In experiments on undoped ZrS3 (P21/m), the band gap is 2.0 eV (roughly, at an unstated temperature). With DD-RSH-CAM, we obtain for an Y(Zr) center in ZrS3 in P21/m, monoclinic (sublattice concentration 1/8) a calculated width of the largest electronic gap close to EF of 1.648 eV, a cell spin magnetic moment of 1 Bohr magnetons and a largest single-site spin moment (m_max) of 0.080 Bohr magnetons. With MS0, we obtain for a K(Sr) center in SrMg6Al2 in P4/mmm, tetragonal (sublattice concentration 1/4) an energy of substitution of 1.5 eV. Calculations on H2V2O5 in C2/m with MS0 yield a net spin moment of 0.2 Bohr magnetons per atom. Calculations on the (100) surface of Sc2Ni2Si in Immm (5.8 Å film) with DFT-PBEsol yield an electronic density of states near the Fermi level (within about 0.2 eV) of 0.809 states/eV per atom. Calculations on the (11-20) surface of RbScTe2 in P63/mmc (6.4 Å film) with HISS+SOC yield a calculated energy band gap of 1.9 eV. Experimentally, YbCuAs2 (P4/nmm) has a = 3.842, c = 9.743 Å (diffraction). Calculations on YbCuAs2 in P4/nmm with DFT (r2SCAN) (remark: doubtful) yield a cell parameter a of 3.896 Å. Calculations on a BaCuSi(11-20) slab in P-6m2, hexagonal (t_film = 6.2 Å) with DFT (LDA) yield an E_vac − EF of 3.0 eV. With DFT (r2SCAN), we obtain for Cs2Zn3Cd5P2As4 in Fmm2, orthorhombic an average distance between Cd and its 4 nearest neighbours of 2.707 Å. Calculations on a Nb(Mo) center (next to 2 S, 3 Se and 1 Te) in Mo4S2Se5Te in Pm, monoclinic (sublattice concentration 1/16) with GAM (remark: doubtful: it includes the strain energy of another functional's geometry) yield an energy of substitution of -0.3 eV. With hybrid DFT (HSE06), we obtain for a Hf(Nb) center in TaNbMo6 in P4/mmm, tetragonal (sublattice concentration 1/4) an electronic density of states near the Fermi level (within about 0.4 eV) of 0.439 states/eV per atom. With SevenNet-0 (machine-learned potential), we obtain for LaU3As4 in Pm-3m, cubic a formation enthalpy of -0.9 eV atom⁻¹. Calculations on a (010)-cut slab of Y2ScRh3 (~14 Å thick ({110} of the parent cubic lattice), outermost Rh replaced by Pt) with optB88-vdW yield an E_vac − EF of 3.6 eV. With DFT (r2SCAN), we obtain for a Hf(Zr) center (next to 6 P) in Zr4P3S in R-3m, rhombohedral (sublattice concentration 1/16) (remark: doubtful: the cells may differ in a second way, such as a distortion that only some of them made, so their differences needn't come from the stated change) a cell parameter a of 3.732 Å, a length of lattice vector c of 36.84 Å and a lattice volume change on a per-atom basis of -0.188 %. With r2SCAN+SOC, we obtain for a Nb(W) center (next to 9 Al and 3 Cu) in W2AgCuAl8 in P312, trigonal (sublattice concentration 1/6) an electronic density of states near the Fermi level (within about 0.4 eV) of 0.484 states/eV per atom. Calculations on a Si(C) center (site 1 of 2) in SrZnC2N4 in P21/m, monoclinic (sublattice concentration 1/8) with DFT (r2SCAN) yield an energy of substitution of 1.8 eV. Calculations on Cu2SnCl6 in R3, rhombohedral with r2SCAN+rVV10 yield an electron effective mass of 0.51 mₑ.